Simulation summary

YBaSe2F (space group #123), (001)-plane biaxial strain: -2% by PBEsol → volume 25.4 Å³/atom
CsB2NbO6 (space group #166) by PBEsol → Debye characteristic temperature from elastic data 414.2 K
SnIr2Y (space group #139) by r2SCAN → lowest zone-center optical phonon frequency (negative if imaginary) 115.6 1/cm
In2ZnLa3 (space group #123) by PET-MAD-S 1.6 (machine-learned potential) → single-crystal elastic constant C44 25.89 GPa, Poisson's ratio (Hill) 0.354, aggregate compressional wave velocity V_P 2.943 km s⁻¹, polycrystalline transverse sound velocity 1.400 km s⁻¹, Debye characteristic temperature from elastic data 153.0 K
Zn3Hg2Se2Te3 (space group #160), same cell size and shape as Cd2Zn3Se2Te3 by LDA → calculated energy gap 0.00 eV
RuGe (space group #62) by PBEsol → mean density of states in a window of roughly ±0.4 eV centred on E_F 0.776 states/eV per atom, maximum zone-centre vibrational frequency of the computational cell 276.7 1/cm
MgPt3O6 (space group #65) by PBEsol → volume 11.1 Å³/atom
Zn3Hg2Cd3S8 (space group #156), (0001)-plane biaxial strain: -3% by r2SCAN (remark: without LO-TO splitting) → highest Γ-point phonon frequency 351 1/cm
IrNi5 (space group Cmmm), -2.25% biaxial strain in the (010) plane, other dimensions held by r2SCAN (remark: doubtful: two programs disagree under PBEsol) → net spin moment 0.75 μB/atom
Al2GaIn2Sb5 (space group #119) by PBEsol → Debye characteristic temperature from elastic data 235.2 K
CuPd2Mg (space group #225) by PBEsol → lowest zone-center optical phonon frequency (negative if imaginary) 146.1 1/cm, electron-phonon coupling parameter 0.096, mean free path of electrons at 300 K 46.24 nm
Zn3Te2Se (space group #71) by r2SCAN → enthalpy of formation -0.31 eV/atom
Ga3InP3As (space group #38) by HSE06 → first-shell As bond distance (max.) 2.485 Å
Al3AgTi (space group #156) by optB88-vdW → calculated energy gap 0.00 eV
BeHgS2 (space group Cm) by PET-OMat-S (machine-learned potential) → volume 19.7 Å³/atom
Al4SeS3H4 (space group #1) by AFQMC → crystal binding energy relative to isolated atoms 3.634 eV/atom
Ga2InTi3 (space group #123) by PET-OMAD-S (machine-learned potential) → bulk modulus B 112 GPa
AgNi3N (space group #221), (001)-plane biaxial strain: +3% by PBEsol → volume 11.1 Å³/atom
Rb2SCl4IBr (space group #107) by PET-MAD-S 1.6 (machine-learned potential) → bulk modulus B 13 GPa
ScRb3Br6 (space group #148) by r2SCAN → volume 38.7 Å³/atom
InAgAuNi (space group #119) by HSE06 (remark: doubtful: differences from other cells or methods may come from unequal k-meshes, smearings or other settings) → lowest zone-center optical phonon frequency (negative if imaginary) 102.1 1/cm
Ba2MoZnN (space group P4/mmm) by LDA (remark: doubtful) → enthalpy of formation -0.23 eV/atom
WZ aluminum arsenide, -2.4% strain applied along the [0001] axis by DD-PBE0 → calculated energy gap 2.09 eV [observed: unstrained AlAs (F-43m): band gap = 2.16 eV (298 K)]
CoAg2Ba2O2Se2 (space group #139) by PBEsol → mean density of states in a window of roughly ±0.2 eV centred on E_F 0.421 states/eV per atom, electron spin polarization in an energy window around E_F -77.87 %, highest spin moment of any atom 2.002 μ_B [observed: ordered moment = 3.97 μB (for Co, 5 K, powder neutron diffraction)]
zirconium germanate (space group #141), (001)-plane biaxial strain: -1% by optB88-vdW → volume 12.0 Å³/atom [observed: unstrained ZrGeO4 (I41/a): volume = 10.41 Å³/atom (diffraction)]
LuAt3 (space group #63) by rVV10 → lowest zone-center optical phonon frequency (negative if imaginary) 14.96 1/cm
germanium (space group #63) by PBEsol → polycrystalline shear modulus in the Voigt-Reuss-Hill approximation 37.78 GPa, VRH-averaged elastic modulus E 93.43 GPa, Poisson's ratio (Hill) 0.236, Vickers hardness predicted by an empirical model 5.705 GPa, aggregate compressional wave velocity V_P 4.722 km s⁻¹, polycrystalline transverse sound velocity 2.774 km s⁻¹ [observed: Ge (Fd-3m): shear modulus = 53.82 GPa (298 K, quasi-isotropic), Young's modulus = 133 GPa (polycrystal, 298 K), Poisson's ratio = 0.207 (isotropic average of measured elastic constants), Vickers hardness = 7.5 GPa (single crystal, 300 K), longitudinal speed of sound = 5.32 km/s; Ge (cubic, Fd-3m): transverse speed of sound = 3.207 km/s (0 K)]
Zr8Pt2AgAu (space group I4/mmm), -2.4% biaxial strain in the (100) plane by r2SCAN → mean density of states in a window of roughly ±0.4 eV centred on E_F 0.595 states/eV per atom, E(ε) − E(0) 13.01 meV per atom, mean in-plane stress (negative in compression) -4.309 GPa
MgGaTlSe2Te2 (space group C2), +3% shear strain between [001] and [010] by HSE06 → calculated direct band gap 1.289 eV, E(ε) − E(0) 1.660 meV per atom, shearing stress (τ) 0.572 GPa
Zn2HgCd5S8 (space group #156) by PBEsol → bulk modulus B 64 GPa
Ge2C3 (space group #119) by PBEsol → enthalpy of formation 0.66 eV/atom
L12 Rh3Ta by PBEsol+DMFT → largest local d moment surviving at long times in the paramagnet 0.062 μ_B, max. d-shell μ_inst 1.262 μ_B, quasiparticle mass enhancement 1/Z 1.130